{"formula": "C10H12N2O4", "sg": "P-1", "xc": "HSE06+D3", "calculated band gap [eV]": 5.3}
{"formula": "NaAgTa2N4", "sg": "P1", "xc": "PET-OMAD-S (machine-learned potential)", "volume [Å³/atom]": 15}
{"formula": "Ga3Sn2", "sg": "R-3m", "xc": "HSE06", "energy of formation [eV/atom]": 0.1}
{"formula": "MnFe2Ni8", "sg": "C2/m", "xc": "PET-OMat-S (machine-learned potential)", "lowest optical phonon at the zone centre (negative if imaginary) [cm⁻¹]": 139.3}
{"formula": "La2YIn3S6", "sg": "C2/m", "case": "biaxially strained by +2.25% in the (010) plane, cell otherwise fixed", "xc": "WC", "hole mass (harmonic mean over directions) [m_e]": 0.370}
{"formula": "AgGaOS", "sg": "P21/c", "xc": "GAM", "calculated band gap [eV]": 0.9}
{"formula": "CuMoO4", "sg": "Cmcm", "case": "ε = +2.4% along [100], all other strain components zero", "xc": "HLE16", "largest spin moment on one atom [μB]": 0.490}
{"formula": "C26H8Br2F14N2O4", "sg": "P-1", "case": "under 1 GPa", "xc": "HSE06+D3", "volume [Å³/atom]": 11, "experiment": "C26H8Br2F14N2O4 (P-1) at ambient pressure: volume 11.57 Å³/atom (100 K, diffraction)"}